First-principles data

Compound; Symmetry; Case; Method; Result; experimental value
hexagonal GaN; -; -2.25% biaxial strain in the (0001) plane; GW (G0W0 from PBEsol); calculated energy band gap 3.27 eV; unstrained GaN (P63mc): band gap = 3.39 eV (300 K)
AuGeSc; P63mc; at 2.5 GPa; PBE; calculated energy band gap 0.00 eV; -
Pd; Fm-3m; +3.38% shear strain between [110] and [001]; LDA; "D(E) averaged from about 0.2 eV below to about 0.2 eV above E_F 2.005 states/eV per atom; Fermi velocity averaged over the Fermi surface 3.077 10⁵ m/s; intraband plasma frequency ω_p (isotropic average) 7.755 eV; direction-averaged ρλ 3.984 10⁻¹⁶ Ω m²; ΔE vs. the undeformed cell 4.166 meV/atom; shear stress 2.953 GPa"; unstrained Pd (Fm-3m): plasma energy = 5.46 eV (Drude fit by eye to infrared optical constants)
GaAl2N3; I4/mmm; -; PBE; harmonic mean of the directional hole effective masses 0.728 m₀; -
HfZrCN; P3m1; -; MACE-MPA-0 (machine-learned potential); enthalpy of formation -1.29 eV atom⁻¹; -
Ba2NH; R-3m; -1% biaxial strain in the (0001) plane; PBEsol; "Hill shear modulus 21.64 GPa; isotropic Young's modulus in the Voigt–Reuss–Hill (VRH) scheme 54.71 GPa; C11 77.83 GPa; C12 26.11 GPa; C13 21.07 GPa"; -
rock-salt BaS; -; +2% biaxial strain in the (001) plane; PBE+D3(BJ); volume per atom 33.5 A^3/atom; unstrained BaS (Fm-3m): volume = 32.58 Å³/atom (diffraction)
4H-Ge; -; -; PBEsol; "C44 39.41 GPa; ν (Hill average) 0.217; hardness (Vickers, empirical estimate) 6.846 GPa; aggregate compressional wave velocity V_P 4.869 km/s; S-wave velocity of the polycrystalline material 2.928 km/s; θ_D from elastic constants 340.0 K"; "Ge (Fd-3m): Poisson's ratio = 0.28, longitudinal speed of sound = 5.41 km/s, transverse speed of sound = 3.26 km/s; Ge (diamond structure, Fd-3m): Debye temperature = 370 K (approximate value); Ge (diamond, Fd-3m): Knoop hardness = 800 kgf/mm² (298 K)"
AuLi3; Fm-3m; +1.5% uniaxial strain along [001]; r2SCAN; "D(E) averaged from about 0.2 eV below to about 0.2 eV above E_F 0.301 states/eV per atom; Fermi velocity averaged over the Fermi surface 7.845 10⁵ m/s; intraband plasma frequency ω_p (isotropic average) 6.076 eV; in-plane Drude plasma frequency 6.068 eV; Drude plasma frequency for light polarized along c 6.093 eV; ΔE vs. the undeformed cell 0.107 meV/atom"; -
Cu2O; Pn-3m; +0.5% uniaxial strain along [001]; HSE03; calculated E_g^dir 1.820 eV; unstrained Cu2O (Pn-3m): band gap = 2.1 eV (direct)
fluorite CaF2; -; +1.5% uniaxial strain along [001]; GW (G0W0 from PBE); calculated energy band gap 10.60 eV; unstrained CaF2 (Fm-3m): optical gap = 11.2 eV (VUV reflectance)
AlB2-type TiB2; P6/mmm; -; LDA; D(E) averaged from about 0.4 eV below to about 0.4 eV above E_F 0.127 states/eV per atom; -
antifluorite Rb2S; Fm-3m; -; rSCAN; calculated energy band gap 2.31 eV; -
rutile SnO2; P42/mnm; -1.6% biaxial strain in the (001) plane; PET-MAD-S 1.6 (machine-learned potential); volume per atom 11.8 A^3/atom; unstrained SnO2 (P42/mnm): volume = 11.92 Å³/atom (diffraction)
InScAl2N4; R-3m; on the lattice of YScAl2N4; PBEsol; calculated E_g^dir 2.407 eV; -
Y3Mg2Tl; P-3m1; -; PET-OMAD-S (machine-learned potential); bulk modulus B 47 GPa; -
VZrCSi; P4/mmm; -; PBEsol; θ_D from elastic constants 556.4 K; -
TaVCN; P-6m2; -; LDA; volume per atom 11.3 A^3/atom; -
AlB2-type NbB2; P6/mmm; -; WC; "D(E) averaged from about 0.2 eV below to about 0.2 eV above E_F 0.336 states/eV per atom; Fermi velocity averaged over the Fermi surface 8.266 10⁵ m/s"; -
cubic BN; -; at 8 GPa; GW (G0W0 from PBE); calculated energy band gap 6.18 eV; BN (cubic, F-43m) at ambient pressure: band gap = 6.4 eV
Al2As3In; P3m1; on the lattice of GaAl2As3; HSE06@PBE; calculated energy band gap 1.60 eV; -
AgBr4Li3; Pm-3m; -; PET-OMAD-S (machine-learned potential); bulk modulus B 36 GPa; -
Al2CuRh; P4/mmm; -; PET-OMat-S (machine-learned potential); enthalpy of formation -0.64 eV atom⁻¹; -
GaAlN2; P4/mmm; +1.5% uniaxial strain along [110]; PBEsol; bulk modulus B 241 GPa; -